Computed values

At the PBEsol level, TaNbC2 (P4/mmm, #123) ((110) in-plane biaxial strain of +1.5%, no out-of-plane cell relaxation) shows a density of states within about 0.2 eV of the Fermi level of 0.342 states/eV per atom, a mean Fermi velocity of 8.450 10⁵ m/s, an energy relative to the unstrained cell of 11.86 meV/atom and a mean in-plane stress, positive in tension of 11.98 GPa.
According to r2SCAN, SbNbS4 (Cmmm, #65) has a density of states within about 0.2 eV of the Fermi level of 0.261 states/eV per atom.
At the revPBE level, CoPt2NiSi4 (Pm, #6) shows a density of states within about 0.2 eV of the Fermi level of 0.272 states/eV per atom.
At the PBE level, NbMoN2 (P-6m2, #187) (pressure: 10 GPa) shows a density of states within about 0.2 eV of the Fermi level of 0.439 states/eV per atom and a mean Fermi velocity of 4.956 10⁵ m/s.
At the PBE+D3(BJ) level, Ca3SiGe5 (R3, #146) (-0.8% (0001) biaxial strain) shows a density of states within about 0.2 eV of the Fermi level of 0.117 states/eV per atom, an energy relative to the unstrained cell of 1.094 meV/atom and a mean in-plane stress, positive in tension of -1.023 GPa.
According to r2SCAN, alpha-CaGe2 has a density of states within about 0.2 eV of the Fermi level of 0.086 states/eV per atom.
At the TPSS level, Nb (Fm-3m) (remark: doubtful) shows a density of states within about 0.2 eV of the Fermi level of 1.500 states/eV per atom.
According to TPSS, Cs2AuCoF6 (Fm-3m, #225) (in the unit cell of Cs2AgCoF6) has a density of states within about 0.2 eV of the Fermi level of 0.988 states/eV per atom, a spin polarisation near the Fermi level of -68.42 % and a largest spin moment on one atom of 2.562 μB.
According to revPBE, CaLaTi2O6 (Fm-3m, #225) has a density of states within about 0.2 eV of the Fermi level of 0.276 states/eV per atom.
According to r2SCAN, Y3Hf3CoHg2 (Amm2, #38) (ε_[010] = -2.4%, uniaxial) has a density of states within about 0.2 eV of the Fermi level of 1.165 states/eV per atom.
At the PBEsol level, CuMg4As3 (P-6m2, #187) shows a density of states within about 0.2 eV of the Fermi level of 0.172 states/eV per atom.
At the RPBE level, CsCl-type RuAl shows a density of states within about 0.2 eV of the Fermi level of 0.826 states/eV per atom, a mean Fermi velocity of 5.367 10⁵ m/s, a shear modulus (Hill average) of 104.2 GPa, a Young's modulus (Hill average) of 265.6 GPa, an elastic constant C11 of 306.5 GPa and an elastic constant C12 of 141.4 GPa. Experimentally, it has a shear modulus of 106 GPa (polycrystal, experimental column of Table 8) and a Young's modulus of 271 GPa (polycrystal, experimental column of Table 8).
At the SCAN level, PbHgSSe (Pmm2, #25) (pressure: 4.5 GPa) shows a density of states within about 0.2 eV of the Fermi level of 0.200 states/eV per atom and a mean Fermi velocity of 8.369 10⁵ m/s.
At the PBE level, CuPt-type Ga2AsSb (pressure: 4.5 GPa) shows a density of states within about 0.2 eV of the Fermi level of 0.018 states/eV per atom.
According to RPBE, CdGeCO (P3m1) has a density of states within about 0.2 eV of the Fermi level of 0.629 states/eV per atom and a mean Fermi velocity of 3.022 10⁵ m/s.
According to PBE, HfZr4N5 (R-3m, #166) (-2% (0001) biaxial strain) has a density of states within about 0.2 eV of the Fermi level of 0.341 states/eV per atom, an energy relative to the unstrained cell of 14.09 meV/atom and a mean in-plane stress, positive in tension of -9.377 GPa.
According to PBE+D2, Ga2NP (R3m) has a density of states within about 0.2 eV of the Fermi level of 0.075 states/eV per atom.
According to PBEsol, breithauptite (NiSb) has a density of states within about 0.2 eV of the Fermi level of 0.503 states/eV per atom.
At the PBE level, Pd4Ni2Ge3 (Amm2, #38) shows a density of states within about 0.2 eV of the Fermi level of 0.340 states/eV per atom.
According to PBEsol, HfMoCN (P3m1, #156) (-2% (0001) biaxial strain) has a density of states within about 0.2 eV of the Fermi level of 0.353 states/eV per atom, a mean Fermi velocity of 3.634 10⁵ m/s, an energy relative to the unstrained cell of 20.24 meV/atom and a mean in-plane stress, positive in tension of -14.79 GPa.
According to r2SCAN+D3(BJ), AgAl (P-6m2, #187) (+0.8% (0001) biaxial strain) has a density of states within about 0.2 eV of the Fermi level of 0.220 states/eV per atom, a mean Fermi velocity of 10.07 10⁵ m/s, an energy relative to the unstrained cell of 0.985 meV/atom and a mean in-plane stress, positive in tension of 1.586 GPa.
According to revPBE, IrPt (R-3m, #166) has a density of states within about 0.2 eV of the Fermi level of 1.415 states/eV per atom and a mean Fermi velocity of 4.602 10⁵ m/s.
At the PBE level, InGaSbAs3 (P3m1, #156) (in the unit cell of InGaAlAs3) shows a density of states within about 0.2 eV of the Fermi level of 0.477 states/eV per atom.
At the LDA level, MoSb2 (Pnnm, #58) (in the unit cell of CrSb2) shows a density of states within about 0.2 eV of the Fermi level of 0.795 states/eV per atom.